crystal, space group, case, measured, functional, remark, result
intermetallic Tm5Ni2Bi, "I4/mcm, #140", -, -, DFT-PBE, -, average volume per atom 24.0 Å³ per atom
hexagonal BaZrSe3, P63/mmc, at 3 GPa, -, DFT-PBE, -, minimum optical phonon frequency ω_min at the Γ point (imaginary modes negative) -30.71 cm⁻¹
cubic Cu2Se, "Fm-3m, #225", -, Cu2Se (F-43m): volume = 16.60 Å³/atom (diffraction), DFT-PBEsol, -, average volume per atom 15.5 Å³ per atom
BaPbFe4O8, Imm2, -, -, DFT-r2SCAN, -, magnetic moment per atom 0.00 μB per atom
hcp Ta, P63/mmc, -, -, DFT-r2SCAN, -, density of states N(E) averaged over approximately EF ± 0.2 eV 1.205 states/eV per atom
niobium tungsten molybdenum silicide (NbWMoSi6), "I4mm, #107", -, -, DFT-PBEsol, -, calculated Eg 0.00 eV
SbPbAsO6, "P312, #149", -, -, DFT-PBE, -, average electron effective mass 0.37 mₑ
δ-GaSe, -, -, -, PBE+D3(BJ), -, C33 38.96 GPa; C44 10.17 GPa
hafnium platinum sulfide (HfPtS4), "P2/m, #10", -0.8% strain applied along the [001] axis, -, GW (G₀W₀@PBE), "doubtful: the step to a band edge, which was taken from another method's bands, may not hold here", calculated smallest valence-to-conduction band gap at the same k-point 1.493 eV
calcium indium phosphide (Ca3In2P4), "Pnnm, #58", -, -, SevenNet-0 (machine-learned potential), -, average volume per atom 24.2 Å³ per atom
InGa2N3, I-4m2, +1% biaxial strain in the (001) plane, -, GW (G₀W₀@PBE), -, calculated Eg 1.37 eV
A-site-ordered perovskite BaLaCo2O6, "P4/mmm, #123", strained +1.5% in shear between [001] and [110], -, PET-OMat-S (machine-learned potential), -, strain energy per atom 0.814 meV atom⁻¹; shear stress τ 1.399 GPa
Hf2ZrTiO8, Pm, -1.6% uniaxial strain along [010], -, PET-MAD-S 1.6 (machine-learned potential), -, strain energy per atom 1.933 meV atom⁻¹; σ_uniaxial (tensile > 0) -3.439 GPa
rhombohedral BaTiO3, -, -2% strain applied along the [0001] axis, "BaTiO3 (phase not stated): size of the birefringence = 0.061 (single crystal, at 546 nm, melt-grown, ferroelectric phase); unstrained BaTiO3 (P4mm): electronic permittivity = 5.8 (from n squared); unstrained BaTiO3 (cubic): refractive index = 2.42 (single crystal, above 130 C)", DFT-PBE, -, minimum optical phonon frequency ω_min at the Γ point (imaginary modes negative) 157.4 cm⁻¹; ε∞ (isotropic average) 5.701; static refractive index n(0) averaged over directions 2.388; refractive index difference ne − no -0.140
Bi-I, -, strained +1.5% in shear between [1-100] and [0001], -, PET-MAD-S 1.6 (machine-learned potential), doubtful: it relaxed to a cell whose proportions differ from the given one's by over 8%, strain energy per atom 0.226 meV atom⁻¹; shear stress τ 0.138 GPa
bismuth scandium oxide (BiScO3), "P3m1, #156", -, -, DFT (LDA), -, E_f -2.52 eV atom⁻¹
intermetallic Zr2MoRh3, "R-3m, #166", biaxially strained by -1.5% in the (0001) plane, -, PET-OMat-S (machine-learned potential), -, average volume per atom 16.7 Å³ per atom
lead titanium oxide (PbTiO3), "I4/mcm, #140", P = 4 GPa, -, GLLB-SC, -, calculated Eg 2.97 eV
tin germanide (SnGe9), "R3m, #160", -, -, DFT (LDA), doubtful, density of states N(E) averaged over approximately EF ± 0.2 eV 0.045 states/eV per atom
cubic SrSnO3, "Pm-3m, #221", +1% strain applied along the [111] axis, unstrained SrSnO3 (Pnma): band gap = 4.16 eV, GW (G₀W₀@PBE), -, calculated Eg 2.25 eV
zinc cadmium scandium oxide (ZnCdSc4O8), "F-43m, #216", -, -, DFT-PBEsol, -, average volume per atom 12.3 Å³ per atom
MgCuPCl, "I-4m2, #119", -, -, DFT-PBE, -, density of states N(E) averaged over approximately EF ± 0.2 eV 0.456 states/eV per atom
intermetallic FePt3, "P4/mmm, #123", -, "FePt3 (Pm-3m): ordered moment = 3.3 μB (for Fe, in the phase with alternating ferromagnetic (110) sheets, on a bulk sample)", DFT-r2SCAN, -, density of states N(E) averaged over approximately EF ± 0.4 eV 0.707 states/eV per atom; highest spin moment of any atom 3.532 μ_B
lanthanum scandium iron oxide (LaScFe2O6), "R32, #155", -, -, PET-OMat-S (machine-learned potential), -, minimum optical phonon frequency ω_min at the Γ point (imaginary modes negative) -217.2 cm⁻¹
Ti3Mo5N8, Pmm2, -, -, r2SCAN+rVV10, -, density of states N(E) averaged over approximately EF ± 0.4 eV 0.304 states/eV per atom
AgAlAs2P2, "C2, #5", -, -, MACE-MPA-0 (machine-learned potential), -, average volume per atom 21.6 Å³ per atom
Ge7Si, P3m1, -, -, PET-OMAD-S (machine-learned potential), -, average volume per atom 22.4 Å³ per atom
intermetallic BaSrIn6, "Fm-3m, #225", -, -, PET-MAD-S 1.6 (machine-learned potential), -, vL (polycrystal) 3.038 km s⁻¹; transverse elastic wave velocity in the polycrystal 1.770 km s⁻¹; θD from the mean sound velocity 189.1 K
yttrium scandium indium nitride (YSc4InN6), "Cm, #8", -, -, DFT-PBEsol, -, average electron effective mass 0.26 mₑ
2H-WS2, -, -, volume = 17.68 Å³/atom (diffraction), rev-vdW-DF2, -, average volume per atom 18.0 Å³ per atom
Al5AsSb4, R3m, -, -, PET-OMAD-S (machine-learned potential), -, bulk modulus 54 GPa
hafnium zirconium titanium nitride (HfZr6TiN8), "P2/m, #10", +3% strain applied along the [010] axis, -, DFT-r2SCAN, -, average volume per atom 11.9 Å³ per atom